Simulation summary

formula, symmetry, system, experiment, functional, remark, result
"BN: monolayer hexagonal BN with 3 C added and 2 N removed, structure 8a2b4e", -, -, -, our DFT code (PBEsol), -, energy from the start -0.04 eV
Se₇Sn₄Sr₃, "C2, monoclinic", start: r²SCAN, -, GW (G0W0 from r2SCAN), -, computed band gap 1.45 eV
Mg center in Al₁₀Ga₂₆N₃₆, -, -, -, VASP (HSE06 on PBE+U geometries), -, level above the valence edge 0.4447 eV; barrier to hole capture 0.00421 eV; log10 of the hole capture coefficient -4.68 cm³/s; DLTS peak temperature 180 K
"MoS2, doped with 10^19.78 cm⁻³ Nb, grown at 400 °C with anion share 0", -, -, -, our DFT code (r2SCAN), an upper limit, log10 of the compensating charge per cm³ 12
"VV⁰ in 3C-SiC with side C at (+0.8, +0.8, 0)% strain", -, -, -, our DFT code (r2SCAN), -, zero-phonon line 1.291 eV; Huang-Rhys factor S 1.29; Stark dipole along z -2.86 D
Ni2ZrSn, Fm-3m, -, -, DFT (r2SCAN), -, net moment 0.00 μB/atom
Er₂F₃LaS₃, "P4/nmm, tetragonal", -, -, DFT (r2SCAN), -, volume 16.8 Å³/atom
Si_(1−x)Ge_x (x = 45%) doped with 10^19.5 cm⁻³ Al and grown at 600 °C, -, -, -, our DFT code (r2SCAN), an upper limit, log10 of the compensating charge per cm³ 12
CsS₃, "P1̄, triclinic", -, -, r2SCAN+rVV10, -, net moment 0.00 μB/atom
2:1 mixed CH₃/CN monolayer on +1% strained Ge(111), -, -, -, DFT (PBEsol), -, grafting energy 0.241 eV per site
monoclinic AlGaO₃, -, -, "AlGaO3 (alloy, R-3c): band gap 6.45 eV (film, XPS energy-loss onset)", G0W0 with the Bethe-Salpeter equation (from r2SCAN), "estimated for the indirect exciton, with the direct one at 5.93 eV", computed optical gap by G0W0 and the Bethe-Salpeter equation 5.80 eV
In₃Se₂Te₂, "P3̄m1, trigonal", -, -, optB86b-vdW, -, density 5.57 g/cm³; energy above competing phases 85 meV/atom; states at Fermi level 0.51 per eV per atom